{"compound": "beta-gallium oxide", "method": "B3PW91", "theoretical energy band gap [eV]": 4.41, "experimental value": "band gap 4.9 eV (bulk)"}
{"compound": "Ga2AlB3N2P4", "space_group": "Cm, monoclinic", "system": "+1.5% isotropic strain within the (001) plane", "method": "HSE06", "theoretical energy band gap [eV]": 1.08}
{"compound": "NaAlSe2", "space_group": "I4/mcm", "method": "evGW@r2SCAN", "theoretical energy band gap [eV]": 4.21}
{"compound": "Ti5W", "space_group": "Cmmm, orthorhombic", "method": "HSE06", "theoretical energy band gap [eV]": 0.00}
{"compound": "Cu3Pt", "space_group": "Pmm2, orthorhombic", "method": "HSE06", "theoretical energy band gap [eV]": 0.00, "experimental value": "Cu3Pt (disordered fcc (A1), Fm-3m): band gap 0 eV (metallic, no gap)"}
{"compound": "ordered CaS0.5Se0.5", "space_group": "R-3m, rhombohedral", "system": "+0.75% isotropic strain within the (0001) plane", "method": "r2SCANh", "theoretical energy band gap [eV]": 3.23}
{"compound": "TiNbO4", "space_group": "Cmmm", "method": "PBEsol", "theoretical energy band gap [eV]": 0.00}
{"compound": "Rb2Na2HgAs2", "space_group": "R-3m", "method": "r2SCAN", "theoretical energy band gap [eV]": 0.93}
{"compound": "In4BAs5", "space_group": "R3m", "method": "HISS", "theoretical energy band gap [eV]": 0.00}
{"compound": "Pb2Te5", "space_group": "C2/m, monoclinic", "method": "HSE06", "theoretical energy band gap [eV]": 0.85}
{"compound": "MgNi2B2", "space_group": "I4/mmm, tetragonal", "method": "TM", "theoretical energy band gap [eV]": 0.00}
{"compound": "In5GaN6", "space_group": "P31m, trigonal", "method": "HSE06", "theoretical energy band gap [eV]": 1.01}
{"compound": "RbAlBiH", "space_group": "P3m1, trigonal", "method": "HSE06", "theoretical energy band gap [eV]": 1.23}
{"compound": "Cd2Zn3S2Te3", "space_group": "R3m", "system": "+2.4% biaxial strain in the (0001) plane", "method": "r2SCAN", "theoretical energy band gap [eV]": 0.66}
{"compound": "rocksalt barium oxide", "space_group": "Fm-3m, cubic", "method": "r2SCAN", "theoretical energy band gap [eV]": 2.37, "experimental value": "band gap 4.0 eV (rocksalt)"}
{"compound": "RbAuC2", "space_group": "P4/mmm, tetragonal", "system": "ε = -4.5% along [001], all other strain components zero", "method": "HSE06", "theoretical energy band gap [eV]": 2.53}
{"compound": "chalcopyrite CuBS2", "method": "LDA", "theoretical energy band gap [eV]": 1.61, "experimental value": "band gap 3.61 eV (powder, UV-Vis diffuse reflectance)"}
{"compound": "SbNO", "space_group": "Cc, monoclinic", "system": "+1% (001) biaxial strain, out-of-plane dimension fixed", "method": "MS2", "theoretical energy band gap [eV]": 1.67}
{"compound": "CoPdNi4", "space_group": "Cmmm, orthorhombic", "system": "+2.25% isotropic strain within the (001) plane", "method": "HSE06", "remark": "doubtful: it relaxed to a cell whose proportions differ from the given one's by over 8%", "theoretical energy band gap [eV]": 0.00}
{"compound": "ThCr2Si2-type ScCo2Si2", "method": "LDA", "theoretical energy band gap [eV]": 0.00}
{"compound": "Ag2Al2S3Se", "space_group": "C2", "method": "HSE06", "theoretical energy band gap [eV]": 2.94}
{"compound": "Zr2LiS4", "space_group": "P2/m, monoclinic", "method": "HSE06", "theoretical energy band gap [eV]": 0.00}
{"compound": "Ru3Cu2Al5", "space_group": "P4/mmm, tetragonal", "method": "HSE06", "theoretical energy band gap [eV]": 0.00}
{"compound": "In4Sb2S3", "space_group": "P-3m1, trigonal", "method": "LDA", "theoretical energy band gap [eV]": 0.00}